Ba4MnZn3Ge4 in I-42m was studied in PET-OMat-S (machine-learned potential), where its energy of formation equals -0.41 eV/atom. AlGaSe₂ in Cm was studied in rVV10, where its energy of formation equals -0.64 eV/atom. AsSiTa in P4/nmm was studied in r²SCAN+SOC, where its energy of formation equals -0.55 eV/atom. Within r²SCAN+D3(BJ), CuAu-ordered copper indium disulfide (remark: doubtful: it includes the strain energy of another functional's geometry) is found to have an energy of formation of -0.69 eV/atom. In experiments on CuInS2 (I-42d), the formation enthalpy is -221.7 kJ/mol. Al₂GeN₄Zn in I4̄ was studied in RPA@r²SCAN, where its energy of formation equals -0.95 eV/atom. Within MACE-MPA-0 (machine-learned potential), AlAs₂GaMg₂O₂ in Pc is found to have an energy of formation of -1.40 eV/atom. AgCdCuS₂SiTe₂ in C2 was studied in HSE, where its energy of formation equals -0.41 eV/atom. BiGa₂LaO₆ in Imm2 was studied in WC (remark: doubtful: it includes the strain energy of another functional's geometry), where its energy of formation equals -2.14 eV/atom. Ag₂CuZn in C2/m was studied in HSE, where its energy of formation equals 0.00 eV/atom. Within LDA, Al₃As₂GaPSb in Cm is found to have an energy of formation of -0.35 eV/atom. Within HSE, GdIrSi₃ in I4mm is found to have an energy of formation of -0.88 eV/atom. Ti4GeSiC2 in P-6m2 was studied in rSCAN (remark: doubtful: it includes the strain energy of another functional's geometry), where its energy of formation equals -0.91 eV/atom. Within r²SCAN, PtAlO2 in R-3m is found to have an energy of formation of -2.20 eV/atom. RuZr₂ in I4/mmm was studied in optB88-vdW (remark: doubtful: it includes the strain energy of another functional's geometry), where its energy of formation equals -0.44 eV/atom. AsAuCa in P6₃mc was studied in GGA-PBEsol, where its energy of formation equals -0.89 eV/atom. Within r²SCAN, AlCo₂NiPt₂ in P4mm is found to have an energy of formation of -0.25 eV/atom. Within PET-MAD-S 1.6 (machine-learned potential), Hg₃S₃TeZn in R3m is found to have an energy of formation of -0.36 eV/atom. Within LDA, V2CGa in R-3m is found to have an energy of formation of -0.53 eV/atom. Within GGA-PBEsol, W2MoSi in P42/mmc is found to have an energy of formation of -0.20 eV/atom. Cu3Sn2 in C2/m was studied in WC (remark: doubtful: it includes the strain energy of another functional's geometry), where its energy of formation equals 0.16 eV/atom. Within HSE, Mg4GaSn in P4/mmm is found to have an energy of formation of -0.15 eV/atom. CaInLa₂N in P4/mmm was studied in GGA-PBEsol, where its energy of formation equals -0.88 eV/atom. Within PET-OMat-S (machine-learned potential), As₂PdPt₂ in R3̄m is found to have an energy of formation of -0.33 eV/atom. Within vdW-DF-cx, RbScGeCl6 in P312 is found to have an energy of formation of -1.98 eV/atom. Within SCAN+rVV10, WNi3In2 in P4/mmm is found to have an energy of formation of 0.03 eV/atom. W3MoRu2 in Cmmm was studied in revTPSS (remark: doubtful: it includes the strain energy of another functional's geometry), where its energy of formation equals 0.20 eV/atom. aluminium monoxycarbide in I4̄2d was studied in r²SCAN, where its energy of formation equals -1.44 eV/atom. La2AuSi in Pmmm was studied in GGA-PBEsol, where its energy of formation equals -0.66 eV/atom. Al₃Pd₄ in Immm was studied in LDA (remark: doubtful: it includes the strain energy of another functional's geometry), where its energy of formation equals -0.75 eV/atom. InPtRu₂ in I4/mmm was studied in HSE (remark: doubtful: it includes the strain energy of another functional's geometry), where its energy of formation equals 0.10 eV/atom. Ag₂Ga₂S₃Se in R3m was studied in optB88-vdW (remark: doubtful: it includes the strain energy of another functional's geometry), where its energy of formation equals -0.18 eV/atom. Within r²SCAN+D3(BJ), YZrCu in P4/nmm is found to have an energy of formation of -0.10 eV/atom.